Measurements on In2SrO4 (Pnma) find a volume of 13.10 Å³/atom (diffraction). When In₂SrO₄ (space group Fd3̄m, cubic) is calculated with r2SCAN, the mean atomic volume is 15.2 A^3/atom. When Ag₃K₂Cs₇As₂I₆ (space group R3̄m, rhombohedral) is calculated with r2SCAN+rVV10, the mean atomic volume is 39.6 A^3/atom.